Calculations on SnSb2Te4 (R-3m, no. 166) with r2SCAN+rVV10 yield a K0 of 33 GPa. Experiment gives it a bulk modulus of 31.6 GPa (300 K, high-pressure powder XRD).
Calculations on Dy3Cu6Sn5 (Immm, no. 71) with r2SCAN+rVV10 yield a K0 of 100 GPa.
Calculations on Sb replacing Te (SbTe) in Mg5Te4Se (P3m1, no. 156) with the study of a defect (r2SCAN+rVV10, against HSE06's band edges) yield a defect formation enthalpy at mid-gap EF under the growth conditions most favourable to the defect of 1.11 eV.
Calculations on Tl3NbSe4 (I-43m, no. 217) with r2SCAN+rVV10 yield a volume of 30.3 Å³ per atom.
Calculations on a neutral Zn vacancy in Ca2AgZn (P4/mmm) with r2SCAN+rVV10 yield a change in total cell magnetization due to one vacancy of 0.00 Bohr magnetons.
With RPBE, we obtain for the (001) surface of Ti3Ge2 (P4/mbm) (slab: large) a Cl adsorption energy (RPBE) of -2.87 eV.
With r2SCAN, we obtain for LiSc3Te4 (I4/mmm, no. 139) a density ρ of 5.32 g/cm3, a decomposition energy ΔEd (compound minus competing phases) of 46 meV per atom, a cohesive energy Ec of 4.17 eV atom⁻¹ and a N(EF) of 0.53 per eV per atom.
With r2SCAN, we obtain for Sr3CdS4 (P-43m, no. 215) a m*_DOS,e of 0.33 m_e, a density of states effective mass of holes mdh of 26.14 m_e, a smallest vertical gap to the next band up among states near the conduction band edge of 1.56 eV, an electron effective mass in the lightest direction of 0.34 m_e, an effective electron mass mn* in the direction of largest mass of 0.34 m_e and an energy of the lowest opposite-spin conduction state above the conduction band minimum of 0.00 eV.
With G0W0 from r2SCAN, we obtain for GaAsSe (Pnma, no. 62) (start: r²SCAN) a G0W0-corrected r2SCAN minimum direct band gap of 1.95 eV and a difference between the direct and fundamental band gaps (G0W0 from r2SCAN) of 0.02 eV.
Calculations on Be8Sn7CAs12P4 (P1, no. 1) with r2SCANh yield a net spin moment of 0.00 μ_B/atom.
With r2SCAN, we obtain for the (11-23) facet of In3VO6 (R-3, no. 148) a ΔE_ads(CO) at a metal/metalloid cation site of -0.87 eV.
With r2SCAN, we obtain for zircon-type LuVO4 (I41/amd) a single-particle level of the hole polaron measured from the VBM of 0.81 eV, an energy gain upon hole self-trapping of 0.29 eV and a depth of the self-trapped hole level on O of 0.81 eV.
Calculations on GdVO3 (Pnma, no. 62) with r2SCAN+U yield a largest local moment of 6.84 Bohr magnetons, a saturation magnetic polarisation Js of 1.01 T and an energy of the lowest non-ferromagnetic order relative to the ferromagnetic state of -17 meV per magnetic atom.
With r2SCAN+U, we obtain for Cu20O8(AsO4)7(SeO4) (P1, no. 1) a volume of 11.6 Å³ per atom.
Calculations on a neutral C vacancy in Zr2V2C3 (C2/m) with r2SCAN yield a change in total cell magnetization due to one vacancy of 0.00 Bohr magnetons.
Calculations on La3AlSe6 (Cmc2_1, no. 36) with r2SCAN yield a K0 of 52 GPa.
Calculations on the (101) surface of stannite Cu2HgGeTe4 (I-42m) with r2SCAN+rVV10 yield a γ_surf of 0.50 J/m².
Calculations on Y3InO6 (R-3) with PBE0 yield a volume of 14.4 Å³ per atom.
With r2SCAN, we obtain for the (20-21) facet of ε-nickel nitride (ISPIN = 1) a γ_surf of 1.83 J/m².
With derived from HSE06, and from the study of self-trapping (r2SCAN, with the carrier's self-interaction removed), with any spin-orbit correction, we obtain for ErTiO3Br (C2/m, no. 12) (remark: 4f levels left out) a computed bandgap with any SOC correction, minus the depth of the hole polaron level of 2.45 eV.
Calculations on Li3Nd3Te2O12 (Ia-3d) with PBEsol yield a K0 of 121 GPa.
With HSE06, we obtain for LiBiGe3Te5 (R3m, no. 160) a computed minimum vertical gap between the valence and conduction bands of 1.22 eV and a computed band-gap energy (incl. SOC) of 0.27 eV.
Calculations on the (3 1 0) facet of Tb2MgGe2 (P4/mbm, no. 127) with r2SCAN yield a vacuum work function of 3.62 eV.
With PBEsol, we obtain for α-titanium aluminum carbide 312 a net spin moment of 0.00 μ_B/atom.